DFT results

[r2SCAN meta-GGA] trigonal KAgPtF6 [P312, No. 149]: Hill-averaged shear modulus G_H = 8.48 GPa, Young's modulus E in the Hill approximation = 22.95 GPa, elastic tensor component C11 = 55.63 GPa, elastic tensor component C12 = 42.10 GPa, elastic tensor component C13 = 19.72 GPa
[DD-PBE0] monoclinic HgTl2PbBr4 [C2/m, No. 12], ε_biax = -1.5% in the (100) plane: calculated energy band gap = 2.6 eV
[DFT-LDA] monoclinic Al2STe2 [C2/m, No. 12]: effective mass of electrons = 0.32 m0
[HSE06 hybrid DFT] monoclinic In5AlP6 [Pm, No. 6], ε_biax = +2.25% in the (010) plane: atomic volume = 25 Å³ per atom
[SevenNet-l3i5 (machine-learned potential)] monoclinic Ru2CuAl6 [C2/m, No. 12], ε_[100] = +2.4%, uniaxial (remark: doubtful: it relaxed to a cell whose proportions differ from the given one's by over 8%): total energy per atom referenced to zero strain = 2.676 meV per atom, axial stress under uniaxial loading (tensile positive) = 2.467 GPa
[SOGGA] tetragonal Fe3Al4 [I4/mmm, No. 139]: E_f = -0.3 eV per atom
[WC] rhombohedral Ag2Cr3TaS8 [R-3m, No. 166], parallel spin configuration: highest spin moment of any atom = 2.729 μ_B
[r2SCAN meta-GGA] tetragonal In4Ga2Sb3As3 [P-4m2, No. 115]: Hill-averaged shear modulus G_H = 28.00 GPa, Young's modulus E in the Hill approximation = 71.38 GPa, elastic tensor component C11 = 94.17 GPa, elastic tensor component C12 = 23.40 GPa, elastic tensor component C13 = 39.98 GPa, elastic tensor component C33 = 80.33 GPa
[DFT-LDA] tetragonal La2NiSnO6 [P4/mmm, No. 123], under 1.5 GPa pressure: net magnetization = 0.1 μB/atom
[AK13] triclinic C2H6N10S2 [P-1, No. 2]: one-third of the trace of the high-frequency dielectric tensor = 3.083, long-wavelength refractive index n_∞ averaged over polarisation directions = 1.756
[PET-OMat-S (machine-learned potential)] hexagonal KYbSe2 [P63/mmc, No. 194]: elastic tensor component C44 = 21.32 GPa, Hill-averaged Poisson ratio = 0.234, longitudinal sound speed in the polycrystalline material = 3.583 km s⁻¹, transverse sound velocity v_t of the polycrystalline aggregate = 2.111 km s⁻¹, θ_D^el = 227.6 K
[WC+SOC] Pd2Cu2Sn [C2/m], +1% biaxial strain in the (001) plane: density of states N(E) averaged over approximately E_F ± 0.2 eV = 0.401 states/eV per atom
[HSE06+D3] rhombohedral LaZnGeI [R-3m, No. 166], ε_biax = +3.6% in the (0001) plane: atomic volume = 31 Å³ per atom
[DFT (PBEsol)] monoclinic Pt3Se4 [C2/m, No. 12]: density of states N(E) averaged over approximately E_F ± 0.2 eV = 0.420 states/eV per atom, Hill-averaged shear modulus G_H = 21.83 GPa, Young's modulus E in the Hill approximation = 60.83 GPa, Hill-averaged Poisson ratio = 0.394, longitudinal sound speed in the polycrystalline material = 3.370 km s⁻¹, transverse sound velocity v_t of the polycrystalline aggregate = 1.413 km s⁻¹
[r2SCANh] orthorhombic ScInGa2Se6 [Imm2, No. 44]: atomic volume = 25 Å³ per atom
[DFT (PBEsol)] trigonal AuNi8CuSn2 [P3m1, No. 156]: E_f = 0.0 eV per atom
[HSE06 hybrid DFT] orthorhombic Co5Al7 [Amm2, No. 38]: calculated energy band gap = 0.0 eV
[SCAN] monoclinic PtCoGeSi [Pm, No. 6] (remark: doubtful: it includes the strain energy of another functional's geometry): E_f = -0.6 eV per atom
[PET-OMat-S (machine-learned potential)] CsIn4I5 [R-3m]: bulk modulus = 12 GPa
[MACE-MPA-0 (machine-learned potential)] orthorhombic NaCuSe [Cmme, No. 67] (remark: doubtful: it relaxed to a cell whose proportions differ from the given one's by over 8%): lowest q = 0 optical phonon frequency ν_opt (minus sign if imaginary) = 68.45 cm-1
[PET-OMat-S (machine-learned potential)] ecandrewsite (ZnTiO3), +1% [0001] uniaxial strain, lateral dimensions fixed: total energy per atom referenced to zero strain = 0.745 meV per atom, axial stress under uniaxial loading (tensile positive) = 2.217 GPa
[PBEsol+SOC] trigonal CsRbMgCrH6 [P3m1, No. 156], ferromagnetic (10-10) sheets with alternating magnetization: highest spin moment of any atom = 1.912 μ_B, maximum absolute local orbital moment = 0.005 μ_B
[DFT (PBEsol)] orthorhombic Ba2WO5 [Pnma, No. 62], ε_biax = +0.5% in the (001) plane: calculated smallest valence-to-conduction band gap at the same k-point = 2.879 eV; vs observed: unstrained Ba2WO5 (Pnma): band gap 3.9 eV (powder, UV-vis diffuse reflectance)
[PBEsol+DMFT] tetragonal W3MoCu2Co10 [P4/mmm, No. 123], under 5 GPa pressure: max. long-lived d moment (PM state) = 0.496 μ_B, maximum short-time (τ = 0) d-shell moment = 1.762 μ_B, quasiparticle mass enhancement = 1.537
[r2SCAN meta-GGA] rhombohedral NaLi2Rh3S6 [R-3, No. 148], +1.6% [0001] uniaxial strain, lateral dimensions fixed: calculated energy band gap = 1.2 eV
[PET-OMat-S (machine-learned potential)] Pt2NbGe2 [I4/mmm] (remark: without LO-TO splitting): ω_max(Γ) = 307 cm-1
[HISS] orthorhombic CTe2 [Cmce, No. 64]: calculated energy band gap = 1.5 eV
[HSE06 hybrid DFT] monoclinic HfPd2CoSi4 [Pm, No. 6]: density of states N(E) averaged over approximately E_F ± 0.2 eV = 0.215 states/eV per atom
[MACE-MPA-0 (machine-learned potential)] orthorhombic HfTi2B4 [Immm, No. 71]: E_f = -0.9 eV per atom
[SOGGA] trigonal Ti6In2N [P-3m1, No. 164], under 1.5 GPa pressure: density of states N(E) averaged over approximately E_F ± 0.2 eV = 1.187 states/eV per atom
[HSE06 hybrid DFT] orthorhombic HgMg2ZnTe4 [Pmm2, No. 25]: calculated energy band gap = 1.8 eV
[TM] monoclinic Ca2Fe2Sn2C [C2/m, No. 12], constrained to the Ca2Fe2Ge2C lattice: density of states N(E) averaged over approximately E_F ± 0.2 eV = 0.454 states/eV per atom